DFT results

At the DFT-r2SCAN level, tetragonal MgHgTe₂ (No. 115) (+1% biaxial strain in the (001) plane) shows a lowest ω_opt(Γ) (< 0 if imaginary) of 32.16 cm⁻¹.
At the DFT-r2SCAN level, monoclinic Cd₆Se₂Te₃S (No. 5) shows a formation energy per atom of -0.52 eV per atom.
At the DFT-r2SCAN level, β-Sn (No. 141) (+2% biaxial strain in the (110) plane, other dimensions held) shows a nearest-neighbor distance averaged over all atoms of 3.073 angstrom, a smallest first-neighbour distance of tin of 3.073 angstrom and a longest Sn bond length in the first coordination shell of 3.270 angstrom.
At the r2SCANh level, orthorhombic Cu₂ZnTiS₂Se₂ (No. 42) shows a theoretical direct gap E_g,dir of 1.464 eV.
According to DFT-PBEsol, GeSiO4 (I-4) (on the lattice of SnSiO4) has a theoretical direct gap E_g,dir of 4.367 eV.
Experimentally, ZnGeAs2 (I-42d) has a thermal conductivity of 11 W/(m K) (300 K). At the DFT-PBEsol level, tetragonal ZnGeAs₂ (No. 115) shows a lowest ω_opt(Γ) (< 0 if imaginary) of 65.96 cm⁻¹, an isotropic average of the lattice thermal conductivity tensor at 300 K of 21.66 W/mK, a lattice contribution to the thermal conductivity normal to the c axis at 300 K of 22.76 W/mK, a lattice thermal conductivity κ_L along c at 300 K of 19.46 W/mK and an average lattice thermal conductivity of the isotopically pure crystal at 300 K of 22.48 W/mK.
At the DFT-r2SCAN level, trigonal ScAl₂F₉ (No. 164) shows a formation energy per atom of -3.99 eV per atom.
According to HISS, LuScIn4S8 (C2/m) (-3% biaxial strain in the (010) plane) has a theoretical E_gap of 0.00 eV.
At the vdW-DF-cx level, Sc2Cd (Cmcm) shows an electronic density of states near the Fermi level (within about 0.2 eV) of 1.177 states/eV per atom.
According to DFT-PBEsol, orthorhombic Rb₂AuF (No. 63) has a lowest ω_opt(Γ) (< 0 if imaginary) of -62.46 cm⁻¹.
At the DFT-HSE06 level, trigonal CsScCdCl₆ (No. 149) (remark: doubtful) shows a directional harmonic mean hole mass ⟨1/m_h*⟩⁻¹ of 7.803 m₀.
At the mBJ level, LiSrAs (P63/mmc) shows a directional harmonic mean hole mass ⟨1/m_h*⟩⁻¹ of 0.333 m₀ and an optical transition energy (median) of 4.291 eV.